Computed values

At the HSE12s level, Ir1 Mo1 in Cmmm (remark: doubtful: it relaxed to a cell whose proportions differ from the given one's by over 8%) shows a lowest Γ-point phonon frequency excluding acoustic modes (imaginary reported as negative) of -100.9 cm-1.
At the r2SCAN meta-GGA level, Co4 Fe1 Ge3 in P4/mmm shows an electronic DOS in a window of about ±0.2 eV centered on the Fermi energy of 0.289 states/eV per atom, an electron spin polarization in an energy window around EF of 15.57 % and a maximum site-projected spin moment of 3.179 Bohr magnetons.
At the DFT (PBEsol) level, C1 Hf1 N2 Ta2 in Immm shows an electrical resistivity at 300 K of 26.1 μΩ·cm.
According to optB88-vdW, Ga2 Li2 S1 Te3 in C2 has a mh* (harmonic average over directions) of 0.395 m0.
At the PET-OMat-S (machine-learned potential) level, C2 Cd1 P1 Ti4 in P-6m2 shows a mean atomic volume of 13.9 Å3/atom.
At the r2SCAN meta-GGA level, Sb2 Se1 Y3 in P-3m1 shows an electrical resistivity at 300 K of 29.4 μΩ·cm.
At the MACE-MPA-0 (machine-learned potential) level, Ge2 Se8 Si1 Sn1 in P-4 shows a c44 of 15.24 GPa, a ν (Hill average) of 0.238, a polycrystalline longitudinal sound velocity of 2.656 km/s, a polycrystalline shear wave velocity of 1.556 km/s and a Debye temperature from elastic constants of 165.9 K.
At the r2SCAN meta-GGA level, B1 F5 Li2 in I41/amd shows a static dielectric constant ε0 of 5.3.
According to r2SCAN meta-GGA, Ag1 Mg1 Sn2 in P4/mmm has a mean atomic volume of 22.5 Å3/atom.
At the HSE06 hybrid DFT level, B4 Hf1 Zr1 in Pmma (superlattice with a 2 + 2 repeat) (remark: doubtful: it includes the strain energy of another functional's geometry) shows an E_f of -1.10 eV per atom.
According to r2SCAN+rVV10, Be1 S1 in P-3m1 has an E_f of -1.15 eV per atom. Experimentally, Be1 S1 (F-43m) has a formation enthalpy of -233.9 kJ/mol (298 K).
According to r2SCAN+SOC, Lu2HfN3 in P-3m1 has an electronic DOS in a window of about ±0.2 eV centered on the Fermi energy of 0.161 states/eV per atom.
At the r2SCAN meta-GGA level, As1 Ge1 Ti1 in P4/nmm shows a basal-plane resistivity due to electron-phonon scattering at 300 K of 16.98 μΩ·cm, a 300 K lattice-scattering resistivity along c of 105.9 μΩ·cm, a λep of 0.506 and a 300 K electron mean free path of 7.538 nm.
According to DFT (PBEsol), Ge1 Mg2 in P-62m has a compression modulus of 56 GPa. Measurements on Ge1 Mg2 (Fm-3m) find a bulk modulus of 54.6 GPa (single crystal, from measured single-crystal elastic constants).
At the r2SCAN+D3(BJ) level, Br3 Ca3 P1 in Pm-3m shows a static dielectric constant ε0 of 9.9.
At the HSE06 hybrid DFT level, zircon-type GdAsO4 (remark: without LO-TO splitting) shows a highest Γ-point phonon frequency of 894 cm-1. Experiment gives it a highest zone-centre phonon of 887 cm⁻¹ (polarised Raman).
According to DFT (PBEsol), AgSbF6 in R-3 (at 12 GPa) (remark: without LO-TO splitting) has a highest Γ-point phonon frequency of 650 cm-1.
At the r2SCAN meta-GGA level, Al1 In1 N2 in P3m1 (ε_[0001] = +0.75%, uniaxial) shows an elastic strain energy of 0.633 meV atom⁻¹ and a longitudinal stress in uniaxial tension (+) or compression (−) of 2.119 GPa.
At the DFT (PBEsol) level, Ge2 Ni1 in Fm-3m shows a c44 of 36.57 GPa, a ħω_p (directional average) of 6.532 eV, a directionally averaged resistivity–mean free path product of 10.00 10⁻¹⁶ Ω m², a ν (Hill average) of 0.371, a polycrystalline longitudinal sound velocity of 4.792 km/s and a polycrystalline shear wave velocity of 2.169 km/s.
According to HSE06 hybrid DFT, Hf1 Si1 Ta1 in P4/nmm has a computed bandgap energy of 0.00 eV.
According to DFT (PBEsol), inverse perovskite Sc3InN (ε_[110] = -3.6%, uniaxial) has an electronic DOS in a window of about ±0.2 eV centered on the Fermi energy of 0.448 states/eV per atom, an elastic strain energy of 15.89 meV atom⁻¹ and a longitudinal stress in uniaxial tension (+) or compression (−) of -8.475 GPa.
At the AM05 level, Ba2 Br1 Sb1 in P4/mmm shows a c33 of 94.87 GPa, a c44 of 8.75 GPa, a ν (Hill average) of 0.260, a polycrystalline longitudinal sound velocity of 3.203 km/s, a polycrystalline shear wave velocity of 1.823 km/s and a Debye temperature from elastic constants of 175.5 K.
According to PBEsol on HSE06 bands+SOC, Mg2SeTe in R3m has a direction-averaged μe at 300 K of 322.9 cm² V⁻¹ s⁻¹, a basal-plane component of the electron mobility tensor at 300 K of 315.0 cm² V⁻¹ s⁻¹, an electron mobility (∥ c, 300 K) of 338.8 cm² V⁻¹ s⁻¹, a one-third of the trace of the hole mobility tensor at 300 K of 36.44 cm² V⁻¹ s⁻¹, a hole drift mobility μp (⊥ c, T = 300 K) of 53.50 cm² V⁻¹ s⁻¹ and a μh along c at 300 K of 2.307 cm² V⁻¹ s⁻¹.
According to HSE06 hybrid DFT, Cd1 Hg3 Rh2 in Cmmm (ε_[010] = +3%, uniaxial) has an electronic DOS in a window of about ±0.2 eV centered on the Fermi energy of 0.268 states/eV per atom, an elastic strain energy of 4.594 meV atom⁻¹ and a longitudinal stress in uniaxial tension (+) or compression (−) of 2.693 GPa.
According to r2SCAN meta-GGA, TiNbAl6 in Cmmm has a λep of 0.132 and a 300 K electron mean free path of 17.86 nm.
According to r2SCAN meta-GGA, KZn2AlS4 in I-42m has a static dielectric constant ε0 of 9.1.
According to r2SCAN meta-GGA, NbCo2Cu in Fm-3m (+0.75% biaxial strain in the (001) plane) has a lowest Γ-point phonon frequency excluding acoustic modes (imaginary reported as negative) of 209.1 cm-1.
According to PET-OMat-S (machine-learned potential), Sc1 Te1 in P63/mmc (remark: without LO-TO splitting) has a highest Γ-point phonon frequency of 212 cm-1.
According to r2SCAN meta-GGA, Hg1 Mg1 Te4 Zn2 in P-4m2 has an E_f of -0.58 eV per atom.
According to r2SCAN+SOC, Au1 Pd1 Sb2 in P-3m1 has a mean atomic volume of 22.1 Å3/atom.
According to DFT (PBEsol), Ag2Al in P-62m has an electronic DOS in a window of about ±0.2 eV centered on the Fermi energy of 0.261 states/eV per atom.
According to rVV10, cubic SrCl2 (ε_[110] = -1.6%, uniaxial) (remark: without LO-TO splitting) has a highest Γ-point phonon frequency of 188 cm-1.